When the (010) surface of AgTlSe in Pnma (11.5 Å film) is calculated with DFT (PBEsol), the calculated Eg^dir is 0.877 eV.
When a 2D slab of 2H-tungsten ditelluride (2L) is calculated with GLLB-SC, the calculated Eg^dir is 1.404 eV.
When ordered Hf0.5Ti0.5O2(100) surface in I-4m2, tetragonal (thickness t = 5.9 Å) is calculated with DFT (PBE), the calculated Eg^dir is 2.768 eV.
When a 2D slab of Hf3 S5 Te1 in R3, rhombohedral (2L) is calculated with DFT-LDA, the calculated Eg^dir is 1.158 eV.
We ran PW91 on the (11-20) surface of wurtzite MgO in P63mc (16.5 Å film) and found that its calculated Eg^dir is 3.272 eV. As measured, bulk MgO (Fm-3m) has a band gap of 7.7 eV (direct, optical).
We ran DFT (PBE) on tetragonal silicon disulfide(110) surface (thickness t = 8.0 Å) and found that its calculated Eg^dir is 2.386 eV.
When a film with its surfaces parallel to the (110) planes of gallium antimonide (approximately 11 Å thick, with P on the outermost Sb sites) is calculated with PBE0@PBE, the calculated Eg^dir is 1.300 eV.
We ran HSE06@PBE on a 2D slab of S2 Se4 Sn3 in R3, rhombohedral (2L) and found that its calculated Eg^dir is 1.797 eV.
We ran HSE06@PBE on a (010) slab of gallium aluminum nitride GaAl2N3 in Imm2, orthorhombic (thickness t = 9.4 Å) and found that its calculated Eg^dir is 3.740 eV. Experiment gives GaAl2N3 (alloy, P63mc) a band gap of 4.87 eV (film, optical transmittance and reflectance).
When the (10-10) surface of wurtzite GaAs in P63mc (6.9 Å film) is calculated with HSE06@PBE, the calculated Eg^dir is 1.830 eV. Experimentally, bulk GaAs (F-43m) has a band gap of 1.4 eV (300 K).
We ran DFT (r2SCAN) on the (001) surface of CaC2 in I4/mmm (6.3 Å film) and found that its calculated Eg^dir is 2.733 eV.
When LiNbO3-type lithium tantalate(11-20) surface (thickness t = 10.3 Å) is calculated with DFT (r2SCAN), the calculated Eg^dir is 4.022 eV. In the lab, bulk LiTaO3 (R3c) shows a smallest direct gap of 4.9 eV (298 K).
When cesium oxide in R-3m, rhombohedral is calculated with HSE06@PBE, the calculated Eg^dir is 2.333 eV. In the lab, Cs2O (R-3m) shows a smallest direct gap of 2.2 eV (powder, 4.2 K, optical absorption).
When rock-salt cesium chloride(110) surface (thickness t = 9.7 Å) is calculated with hybrid DFT (HSE06), the calculated Eg^dir is 5.433 eV. Experimentally, bulk CsCl (Pm-3m) has a band gap of 8.2 eV.
When Al1 B3 Ga2 N6 in Cm, monoclinic is calculated with HSE03, the calculated Eg^dir is 4.844 eV.
We ran DFT (PBEsol) on Ag1 Br2 Cl3 Li1 Na3(100) surface in Imm2, orthorhombic (thickness t = 6.0 Å) and found that its calculated Eg^dir is 1.387 eV.